[HSE06+D3] hexagonal BI₃ (space group P6₃/m), at 4 GPa: cell volume per atom = 30.6 Å³/atom [expt.: BI3 (P63/m) at ambient pressure: volume 38.48 Å³/atom (diffraction)]